Calculations on NbHf2S3Te3 [P3m1] with HSE12 yield a calculated energy band gap of 0.00 eV. With DFT-r2SCAN, we obtain for ordered ScSe0.2S0.8 [Immm] a calculated energy band gap of 0.00 eV. Calculations on CoNi2Se4 [C2/m] (+1% biaxial strain in the (010) plane) with rSCAN yield a calculated energy band gap of 0.00 eV. Calculations on NiRu9 [P-6m2] with LDA (VWN) yield a calculated energy band gap of 0.00 eV. With DFT-HSE06, we obtain for Pd8Ni3Pt [P1] (-0.8% uniaxial strain along [100]) a calculated energy band gap of 0.00 eV. Calculations on NbAgS3 [P21/m] with HSE06+D3(BJ) yield a calculated energy band gap of 0.55 eV. Measurements on Li3PO4 (γ, Pnma) find a band gap of 8.0 eV (single crystal). Calculations on Li3PO4 (lithium orthophosphate) [I-42m] with DFT-r2SCAN yield a calculated energy band gap of 6.92 eV. Calculations on CrTi3HfC5 [R3m] with MS2 yield a calculated energy band gap of 0.00 eV. With DFT-HSE06, we obtain for ordered Cd0.375Mg0.625Te [R3m] a calculated energy band gap of 2.15 eV. Calculations on Pt3GdGe [P4mm] with HISS yield a calculated energy band gap of 0.00 eV. With DFT-PBEsol, we obtain for CdZnCs4Sb2H2 [Pm] (uniaxial [001] strain of +0.5%) a calculated energy band gap of 1.26 eV. Calculations on MoCrAs2 [Pmc21] (8 GPa) with DFT-PBEsol yield a calculated energy band gap of 0.00 eV. Calculations on PtCo3 [I4/mmm] with DFT-r2SCAN yield a calculated energy band gap of 0.00 eV. Calculations on SnCoTe [P21/c] (at the lattice parameters of RhSnTe) with DFT (LDA) yield a calculated energy band gap of 0.00 eV. With DFT (LDA), we obtain for Ga8CoLa2 [P4/mmm] (+2% strain along the [100] axis, no transverse cell relaxation) a calculated energy band gap of 0.00 eV. With DFT-HSE06, we obtain for ZnMgPb2Se4 [Pm] a calculated energy band gap of 2.11 eV. With DFT-HSE06, we obtain for NiSrO2 [Cmcm] (remark: doubtful) a calculated energy band gap of 1.23 eV. With PBEsol+DMFT, we obtain for InCoTiTa [P4mm] (at the lattice parameters of HfTiCoIn) a calculated energy band gap of 0.00 eV. Calculations on NiAs-type IrSn [P63/mmc] (+1.5% biaxial strain in the (11-20) plane) with DFT-r2SCAN yield a calculated energy band gap of 0.00 eV. Experiment gives MgTa2O6 (P42/mnm) a band gap of 4.28 eV (absorption edge in optical transmission). Calculations on trirutile magnesium ditantalate with DSH yield a calculated energy band gap of 5.34 eV. With HSE03, we obtain for Ge4SeTe3 [Pmc21] a calculated energy band gap of 0.59 eV. Calculations on Ga3AlS4Br4 [Cm] with DFT-r2SCAN yield a calculated energy band gap of 2.82 eV. With evGW@r2SCAN, we obtain for La2Hf2SiO9 [C2/m] a calculated energy band gap of 7.56 eV. Calculations on Sn2NbS6 [C2/m] with HSE06+D3(BJ) yield a calculated energy band gap of 0.00 eV.